First-principles data

When hexagonal PbSnSSe (P-6m2) is calculated with rev-vdW-DF2, the calculated energy band gap is 0.2 eV. We ran HSE06@PBE on K2NiF4-type Ca2SiO4 (I4/mmm) (-1% biaxial strain in the (110) plane) and found that its calculated min. direct gap is 7.203 eV. We ran GGA-PBE on tetragonal Pb3STe2 (I4/mmm) (biaxially strained by +1.6% in the (001) plane) and found that its energy relative to the unstrained structure is 5.378 meV atom⁻¹ and its average in-plane normal stress (+ tensile, − compressive) is 1.594 GPa. We ran MACE-MPA-0 (machine-learned potential) on tetragonal Ge4S2SeTe (I-4m2) and found that its heat of formation is -0.2 eV/atom. When AsNi2SbO6 (R3m) (on the lattice of AsMn2SbO6) is calculated with GGA-PBEsol (remark: doubtful), the density of states within about 0.2 eV of the Fermi energy is 0.249 states/eV per atom and the spin polarization near the Fermi level is -75.14 %. When triclinic SiGeSeS3 (P1) is calculated with optB86b-vdW, the calculated energy band gap is 1.9 eV. When tetragonal scandium orthotantalate (P-4m2) (under 2.5 GPa) is calculated with LAK, the calculated energy band gap is 3.3 eV. When hexagonal diplatinum silicide (+3.6% axial strain in the [0001] direction) is calculated with GGA-PBEsol, the calculated energy band gap is 0.0 eV. When SiC (R3m) is measured, the volume is 10.33 Å³/atom (diffraction). We ran PET-MAD-S 1.6+D3(BJ) (machine-learned potential) on 4H-carborundum (initial space group P63mc) and found that its volume is 10 A^3/atom. When L21 Co2FeAl (+1.5% axial strain in the [001] direction) is calculated with GGA-PBE, the crystal density is 7.129 g/cm³, the mean nearest-neighbour distance is 2.476 angstrom, the distance from cobalt to the closest atom in its first coordination shell is 2.476 angstrom, the longest Co–neighbour distance in the first coordination sphere is 2.476 angstrom and the average Poisson strain is -0.542 %. We ran MACE-MPA-0 (machine-learned potential) on Ru2PdPtSi2 (P-6m2) and found that its heat of formation is -0.3 eV/atom. We ran rigid-ion Morse (force field) on cubic BaTiO3 (Pm-3m) (+2% uniaxial strain along [001], other dimensions held) and found that its energy relative to the unstrained structure is 3.404 meV atom⁻¹ and its axial stress under uniaxial loading (tensile positive) is 4.121 GPa. We ran GGA-PBEsol on cubic MnFePt6 (Fm-3m) (remark: not the ground state; doubtful) and found that its spin polarization near the Fermi level is -7.54 %. We ran PBE+U on a free-standing 2D crystal of MnBi2Te4 (biaxial in-plane strain ε = +0.8%) and found that its maximum local spin moment is 4.505 μB. We ran GGA-PBE on cubic strontium difluoride (biaxially strained by +0.5% in the (001) plane) and found that its electron band mass is 0.52 m0. When monoclinic Sn2GeSiO8 (P2/m) (biaxially strained by +1.5% in the (001) plane) is calculated with GGA-PBEsol, the directionally averaged hole effective mass (harmonic mean) is 1.532 m0, the energy relative to the unstrained structure is 4.455 meV atom⁻¹ and the average in-plane normal stress (+ tensile, − compressive) is 4.862 GPa. We ran GGA-PBEsol on trigonal AuCdSn2 (P-3m1) (biaxially strained by +3% in the (10-10) plane) and found that its volume is 25 A^3/atom. When cubic NiCo2Te4 (Fd-3m) is calculated with r2SCAN meta-GGA, the volume is 21 A^3/atom. We ran GGA-PBE on α-lithium aluminium oxide (R-3m) (biaxially strained by +2.4% in the (0001) plane) and found that its total (electronic + ionic) dielectric constant is 15. When monoclinic ScTaCl8 (P2) (biaxially strained by -1% in the (001) plane) is calculated with HSE06 hybrid DFT (remark: doubtful: it includes the strain energy of another functional's geometry), the energy relative to the unstrained structure is 3.623 meV atom⁻¹. When monoclinic ordered WS1.25Se0.75 (Pm) (biaxially strained by -1% in the (001) plane) is calculated with PBE+D3(BJ), the volume is 18 A^3/atom. When rhombohedral GaBP2 (R3m) (+1.6% biaxial strain parallel to (0001), zero out-of-plane strain) is calculated with r2SCAN+D3(BJ), the electron band mass is 0.33 m0. When orthorhombic CrCoCl4 (Cmmm) (under 2 GPa) is calculated with GGA-PBEsol, the density of states within about 0.2 eV of the Fermi energy is 0.583 states/eV per atom, the spin polarization near the Fermi level is 100 % and the maximum local spin moment is 3.034 μB. When rhombohedral ordered Hf0.5Zr0.5Se2 (R-3m) (under 6 GPa) is calculated with r2SCAN meta-GGA, the calculated energy band gap is 0.0 eV.